DFT results

HSE06 hybrid DFT run on palmierite-type Sr3V2O8 finished: theoretical minimum direct energy gap = 5.48 eV [experiment: band gap 3.75 eV (powder, UV-vis diffuse reflectance)]
LDA run on Hf-capped stack of 14 AlN planes on GaN (strain −0.6%, channel plane no. 2 containing In) (remark: planes in order from the GaN) finished: sheet carrier concentration = 52.4 10¹²/cm², minimum nitride-plane buckling = 0.54 angstrom, depth of the two-dimensional electron gas = 3.31 angstrom, sub-band separation = 0.976 eV
HSE with exchange set by host (25% Si, 33% Ge) run on Ga-doped Ge (10^20.04 cm⁻³) grown at 700 °C (remark: an upper limit) finished: log₁₀ of the charge carried by compensating defects in e per cm³ = 12
r2SCAN meta-GGA run on monoclinic Sr3H2(BH4)2F2 (Cc) finished: ρ_calc = 2.96 g/cm^3, energy relative to the most stable decomposition products = 2 meV/atom, cohesive energy Ec = 3.66 eV/atom
r²SCAN+rVV10 run on monoclinic KGdBr4 (P2/m) finished: ρ_calc = 3.98 g/cm^3, energy relative to the most stable decomposition products = 74 meV/atom, cohesive energy Ec = 3.89 eV/atom
r2SCAN meta-GGA run on orthorhombic HoTcSi (Pnma) finished: ρ_calc = 8.95 g/cm^3, energy relative to the most stable decomposition products = 69 meV/atom, N(EF) = 0.91 per eV per atom
B3LYP-D3(BJ) saddle energies with OrbMol vibrations in transition-state theory and a hole-coating simulation run on SiH2Cl2, 200 °C finished: common logarithm of the pressure–time product needed to coat the hole, in Pa·s = 2.01
DFT (PBE) run on chalcostibite CuSbS2 (Pnma), (010) surface finished: E_surf = 0.2 J/m²
r²SCAN+rVV10 run on Ba2CuO2Br (R-3m) finished: cell volume per atom = 26 Å^3/atom [experiment: volume 25.94 Å³/atom (diffraction)]
r2SCAN meta-GGA run on tetragonal MgZrAs2 (I41/amd) finished: ρ_calc = 5.29 g/cm^3, energy relative to the most stable decomposition products = 51 meV/atom, cohesive energy Ec = 4.25 eV/atom, N(EF) = 0.09 per eV per atom
r²SCAN+rVV10 run on Li2RhPb (F-43m) finished: ρ_calc = 8.44 g/cm^3, energy relative to the most stable decomposition products = 2 meV/atom, cohesive energy Ec = 3.36 eV/atom, N(EF) = 0.45 per eV per atom
DFT (PBEsol) run on Ti–Si–GaP(110) junction with 3 atomic planes of Si finished: log10 of the midgap density of states = 13.28 per eV and cm², work of separation W_sep = 3.19 J/m²